Crystal, Space group, Functional, Remark, Energy of formation [eV/atom], experiment
Co-Fe compound CoFe, "C2/m, #12", PBE, -, -0.03, -
WAs2 (tungsten arsenide), "P63/mmc, #194", PBEsol, -, 0.09, -
VRuN (vanadium ruthenium nitride), "I-4m2, #119", PBE, -, -0.31, -
Sr2ZrTiO6 (strontium zirconium titanium oxide), "P4mm, #99", LDA, -, -3.61, -
NiCo2Ge2 (nickel cobalt germanide), "P3m1, #156", LDA, -, -0.27, -
Re3TaS4Te4, "R3m, #160", PBE, doubtful: it includes the strain energy of another functional's geometry, -0.46, -
tetragonal InTlSe2, "I4/mcm, #140", PBEsol, doubtful: it includes the strain energy of another functional's geometry, -0.48, -
CuPt-ordered Ga2AsSb, "R3m, #160", PBE, -, -0.22, -
NaPbSi (sodium lead silicide), "P63/mmc, #194", LDA, doubtful: it includes the strain energy of another functional's geometry, 0.14, -
Fe-Ir-Ni compound FeIrNi2, "Fm-3m, #225", PBE, "doubtful: a missing or small moment may come from starting with too little spin, or none", 0.26, -
Ag3Sn, P-6m2, LDA, -, 0.09, "Ag3Sn (Pmmn): formation enthalpy = -18.8 kJ/mol (extrapolated from measurements at 327 to 427 K, at 298 K, by electromotive force measurements)"
Al3Sc2BN6, "Cm, #8", PBE, -, -1.16, -
1T-CoTe2, -, LAK, doubtful: it includes the strain energy of another functional's geometry, 0.02, "CoTe2 (Pnnm): formation enthalpy = -19.5 kcal/mol (measured at 603-723 K, corrected to 298 K with estimated heat capacity change, emf cell)"
SnSiO4, I-4, PBEsol, doubtful: it includes the strain energy of another functional's geometry, -2.05, -
GeSiCSn, "P-4m2, #115", LDA, -, 0.54, -
WPI, "P-6m2, #187", r²SCAN, doubtful: it includes the strain energy of another functional's geometry, 0.40, -
LaBiAl2O6 (lanthanum bismuth aluminum oxide), "I-42m, #121", PW91, doubtful: it includes the strain energy of another functional's geometry, -2.69, -
ReW3Se2Te6, "Pm, #6", r2SCAN+D3(BJ), -, -0.17, -
Ag12Sn3Sb, Pmm2, PET-OMat-S (machine-learned potential), -, -0.02, -
In3P2As, P3m1, PET-OMat-S (machine-learned potential), -, -0.23, -
LiCdC12 (lithium cadmium carbide), "P6/mmm, #191", PBE, -, -0.08, -
Ag-Cu-Al compound AgCu11Al4, "P-4m2, #115", AM05, doubtful: it includes the strain energy of another functional's geometry, -0.16, -
Li-Cu-In compound LiCuIn2, "F-43m, #216", PBEsol, -, -0.02, -
NbK2SbO6, "Fm-3m, #225", revPBE, doubtful: it includes the strain energy of another functional's geometry, -1.86, -
Mn-Ga-Al-Sn compound Mn2GaAlSn2, "P4mm, #99", MACE-MPA-0 (machine-learned potential), -, -0.08, -
Pb2TiNbO6, P4/mmm, r²SCAN, -, -2.42, -
MnZr2Al, Fm-3m, PBE, -, -0.19, -
Cs2CdHgCl6 (cesium cadmium mercury chloride), "Fm-3m, #225", PET-MAD-S 1.6 (machine-learned potential), -, -1.62, -
BaCaTi2O6, P4/mmm, PBE, -, -3.08, -
Li-Mg-Sn compound LiMg14Sn, "Amm2, #38", LAK, doubtful: it includes the strain energy of another functional's geometry, -0.02, -
In2CuCl3 (indium copper chloride), "P-3m1, #164", PBEsol, -, -0.58, -
Sc2Se3 (scandium selenide), "R-3m, #166", PET-OMat-S+D3(BJ) (machine-learned potential), -, -1.67, -